First-principles data

DFT (r2SCAN) predicts that Y$_2$Se$_2$Te (#164) has a lowest q = 0 optical phonon frequency ν$_{opt}$ (minus sign if imaginary) of 73.16 cm^-1. r²SCAN+rVV10 predicts that PbGa$_2$BaO$_6$ (#148) has a CBM effective mass of 0.39 m0. DFT-PBEsol gives PtIr (#51) a mass density of 21.99 g/cm³, an average distance from each atom to its closest neighbor of 2.695 Å, a unit-cell parameter a of 4.541 Å, a cell length b of 2.738 Å, a c-axis length of 4.704 Å and an Ir-site bond length averaged over the 12 nearest neighbours of 2.742 Å. r²SCAN+rVV10+SOC predicts that Zn4SSe2Te (I-42m) (-3% uniaxial strain along [001], other dimensions held) has an E$_{strained}$ − E$_{unstrained}$ of 5.946 meV per atom and an axial stress under uniaxial loading (tensile positive) of -2.807 GPa. AM05 gives Pb2ZnSSe2 (Imm2) a G$_H$ of 15.85 GPa, an E$_{VRH}$ of 40.82 GPa, a Poisson's ratio from the Hill-averaged bulk and shear moduli of 0.287, a longitudinal sound speed in the polycrystalline material of 2.776 km/s and an isotropic aggregate V$_S$ of 1.517 km/s. DFT (LDA) gives Ga$_2$ZnAgLa (#119) a DOS within ~0.2 eV of E$_F$ of 0.373 states/eV per atom. BEEF-vdW predicts that V$_2$InLuO$_8$ (#82) (remark: doubtful) has a direction-averaged hole mass m$_h$ (harmonic mean) of 2.644 m0. PBEsol+SOC gives Co$_2$CsP$_2$ (#139) a DOS within ~0.2 eV of E$_F$ of 0.442 states/eV per atom. DFT-PBEsol predicts that ZnIrCa (#74) (remark: without LO-TO splitting) has an ω$_{max}$(Γ) of 246 cm^-1. TASK predicts that CdPb$_3$Se$_2$Te$_2$ (#160) (keeping the Hg$_3$CdSe$_2$Te$_2$ lattice) has a calculated bandgap of 0.58 eV. DFT-PBEsol predicts that HgTe (F-43m) (-3% biaxial strain in the (001) plane) (remark: without LO-TO splitting) has an ω$_{max}$(Γ) of 121 cm^-1. Experiment gives HgTe (zinc blende, F-43m) a highest zone-centre phonon of 116 cm⁻¹ (film, 1.5 K, resonant Raman scattering). DSH predicts that PdRb$_2$Br$_4$ (#139) has a calculated min. direct gap of 5.083 eV. DFT-PBEsol gives NbPbO$_3$ (#221) a bulk modulus K of 196 GPa. DFT-PBEsol predicts that ZnScAl$_2$ (#216) has a mean atomic volume of 16.8 Å^3/atom. DFT-PBEsol gives Bi4P2Se3S (Cm) a Debye temperature from elastic constants of 195.7 K. hybrid DFT (HSE06) gives NbCuO$_3$ (#12) a calculated min. direct gap of 2.251 eV. Experiment gives it a smallest direct gap of 2.09 eV (powder, diffuse reflectance). MS-B86bl predicts that Zr$_2$PbBaO$_6$ (#44) has a CBM effective mass of 0.62 m0. DFT (r2SCAN) predicts that ZnLa2 (P4/mmm) has a calculated bandgap of 0.00 eV. DFT (r2SCAN) gives AlGa$_2$Mg$_4$Ba (#123) a mean atomic volume of 25.1 Å^3/atom. DFT (r2SCAN) predicts that chalcopyrite AgAlSe2 (I-42d) (-1% uniaxial strain along [100]) has a lowest q = 0 optical phonon frequency ν$_{opt}$ (minus sign if imaginary) of 26.75 cm^-1, a relative permittivity ε$_r$ (electronic contribution, averaged over directions) of 6.104 and a static refractive index n(0) averaged over directions of 2.471. Measurements on unstrained AgAlSe2 (chalcopyrite, I-42d) find a refractive index of 2.47. DFT-PBEsol predicts that InCuNiPd (#2) has a mean atomic volume of 13.9 Å^3/atom. LAK predicts that VGaCo2 (P4/mmm) has a magnetic moment per atom of 0.50 μ_B/atom. When VGaCo2 (Fm-3m) is measured, the saturation moment per atom is 0.48 μB. hybrid DFT (HSE06) predicts that IrN$_2$ (#14) (+1.2% [010] uniaxial strain) (remark: without LO-TO splitting) has an ω$_{max}$(Γ) of 965 cm^-1. DFT-PBEsol predicts that Ni$_2$Pt$_2$GeSi (#99) has a calculated bandgap of 0.00 eV. DD-r²SCANH predicts that HfO$_2$ (#164) has a calculated bandgap of 7.33 eV. In the lab, HfO2 (monoclinic, P21/c) shows a band gap of 5.7 eV. MACE-MPA-0 (machine-learned potential) gives Al$_2$LiKSi$_2$ (#99) a mean atomic volume of 23.2 Å^3/atom. DFT (r2SCAN) predicts that A15 AuNb$_3$ has an E$_f$ of -0.13 eV per atom. PET-OMat-S (machine-learned potential) gives B4P3Sb (Amm2) a mean atomic volume of 13.3 Å^3/atom. MACE-MPA-0 (machine-learned potential) predicts that SnTiO$_4$ (#119) has an E$_f$ of -2.44 eV per atom. SCAN gives AlCuPtNi (#47) a calculated bandgap of 0.00 eV. PBEsol+SOC gives Ge2Te3 (R-3m) a DOS within ~0.2 eV of E$_F$ of 0.589 states/eV per atom. optB88-vdW predicts that HgMg$_3$S$_4$ (#65) has a calculated bandgap of 0.22 eV.